{"formula": "cubic scandium mononitride", "xc": "vdW-DF-cx", "computed energy band gap [eV]": 0.00, "expt.": "band gap = 0.9 eV"}
{"formula": "Rb2AgVS4", "sg": "Fddd", "xc": "optB88-vdW", "computed energy band gap [eV]": 1.33}
{"formula": "anglesite (PbSO4)", "sg": "Pnma", "xc": "r2SCAN meta-GGA", "computed energy band gap [eV]": 4.69}
{"formula": "Pb₄Ga₄GeS₁₂", "sg": "P4̄2₁c, No. 114", "xc": "rVV10", "computed energy band gap [eV]": 2.06, "expt.": "band gap = 2.35 eV (optical spectrum)"}